Simulation summary

When AlB₅N₄Sb₂ (space group Cm, No. 8) is calculated with PBEsol, the theoretical density is 3.803 g/cm³, the nearest-neighbor distance averaged over all atoms is 1.630 Å, the unit-cell edge length a is 15.53 Å, the b is 2.718 Å, the cell parameter along the c axis is 9.866 Å and the conventional unit cell angle β is 127.1 degrees.
As measured, NbN (Fm-3m) has a Poisson's ratio of 0.26 (sound velocity) and a Debye temperature of 363 K (calorimetric, heat capacity). As measured, NbN (hexagonal epsilon-NbN, P63/mmc) has a longitudinal speed of sound of 8.77 km/s (ceramic, 300 K, ultrasonic interferometry) and a transverse speed of sound of 4.91 km/s (ceramic, 300 K, ultrasonic interferometry). We ran PBE+SOC on cubic NbN and found that its ν (Hill average) is 0.328, its longitudinal sound speed in the polycrystalline material is 7.549 km/s, its v_t (polycrystal) is 3.820 km/s and its θ_D from the mean sound velocity is 576.7 K.
When TaNbO₅ (space group Pm, No. 6) (-3% uniaxial strain along [001]) is calculated with vdW-DF-cx, the reciprocal of the direction-averaged inverse hole effective mass is 1.914 m_0.
We ran PBE on Cu₂AuCl₃ (space group P3̄m1, No. 164) and found that its cell volume per atom is 18.6 Å³ per atom.
We ran r2SCAN on TaW₃Mo₂N₆ (space group P3m1, No. 156) (+0.8% biaxial strain in the (0001) plane) and found that its cell volume per atom is 10.4 Å³ per atom.
We ran PBE on GaB₃N₂As₂ (space group R3m, No. 160) and found that its calculated energy gap is 0.00 eV.
We ran PBE on WTiO₄ (space group Cmmm, No. 65) (-0.5% uniaxial strain along [001]) and found that its D(E) averaged from about 0.2 eV below to about 0.2 eV above E_F is 0.627 states/eV per atom, its total energy per atom referenced to zero strain is 0.228 meV per atom and its σ_uniaxial (tensile > 0) is -1.425 GPa.
We ran LAK on Mg3Zn5S8 (space group Pm) and found that its electron band mass is 0.25 m_0.
When Ta₂TiVC₄ (space group P2/m, No. 10) (+2% biaxial strain in the (010) plane) is calculated with PBEsol, the cell volume per atom is 10.5 Å³ per atom.
When Mg2AsI (space group R3m) (+3% biaxial strain in the (0001) plane) is calculated with LDA (remark: without LO-TO splitting), the highest optical phonon frequency at Γ is 342 cm-1.
We ran optB88-vdW on HfSiC₂ (space group P6₃mc, No. 186) (remark: doubtful: it includes the strain energy of another functional's geometry) and found that its heat of formation is -0.12 eV per atom.
When AuAg₉InGe (space group Pm, No. 6) is calculated with MACE-MPA-0 (machine-learned potential), the G_VRH is 19.39 GPa, the aggregate Young's modulus Y (VRH) is 53.63 GPa, the ν (Hill average) is 0.383, the longitudinal sound speed in the polycrystalline material is 3.164 km/s, the v_t (polycrystal) is 1.377 km/s and the θ_D from the mean sound velocity is 175.6 K.
We ran PBEsol on CdSb-type ZnSb and found that its min. optical phonon freq. at Γ (imag. as negative) is 33.71 cm-1.
When TaW (space group P4/mmm, No. 123) is calculated with AM05, the D(E) averaged from about 0.2 eV below to about 0.2 eV above E_F is 0.712 states/eV per atom and the mean carrier speed at the Fermi energy is 6.657 10⁵ m/s.
When Al₂PAs (space group R3m, No. 160) is calculated with GW (G0W0@PBE), the calculated energy gap is 2.05 eV.
We ran SevenNet-l3i5 (machine-learned potential) on InScO₃ (space group R32, No. 155) (remark: without LO-TO splitting) and found that its highest optical phonon frequency at Γ is 588 cm-1.
As measured, Si0.5Ge0.5 (alloy, amorphous) has an optical gap of 1.43 eV (film, hydrogenated a-Si,Ge:H, about 50 at.% Ge, magnetron sputtered, Tauc plot). We ran HSE06@PBE on SiGe (space group R3̄m, No. 166) (+3% uniaxial strain along [11-20]) and found that its calculated energy gap is 0.64 eV.
We ran revPBE on Ni₃AuCu₂Sn₂ (space group Pm, No. 6) and found that its heat of formation is -0.02 eV per atom.
We ran LDA on Ni₃CuAl₄ (space group P4/mmm, No. 123) (+3% uniaxial strain along [001]) and found that its calculated energy gap is 0.00 eV.
When TaTi₃O₈ (space group C222, No. 21) is calculated with SevenNet-0 (machine-learned potential), the cell volume per atom is 12.2 Å³ per atom.
When Sc₆InN₇ (space group R3̄m, No. 166) is calculated with PBE, the calculated energy gap is 0.31 eV.
We ran PET-OMAD-S (machine-learned potential) on CuZnS₂ (space group Pmc2₁, No. 26) and found that its cell volume per atom is 18.0 Å³ per atom.
As measured, NaGe2N3 (Cmc21) has a = 9.866, b = 5.783, c = 5.122 Å (powder, time-of-flight neutron diffraction, on the paper's own axes). We ran PBE on NaGe₂N₃ (space group Cmc2₁, No. 36) (-1.5% uniaxial strain along [010]) and found that its unit-cell edge length a is 10.01 Å, its b is 5.762 Å, its cell parameter along the c axis is 5.204 Å, its theoretical density is 4.654 g/cm³, its nearest-neighbor distance averaged over all atoms is 1.927 Å and its d_min(Ge–first shell) is 1.814 Å.
When SnSSe (space group Cm, No. 8) (-1% uniaxial strain along [010]) is calculated with PBE+D3(BJ), the calculated minimum direct band gap is 0.757 eV.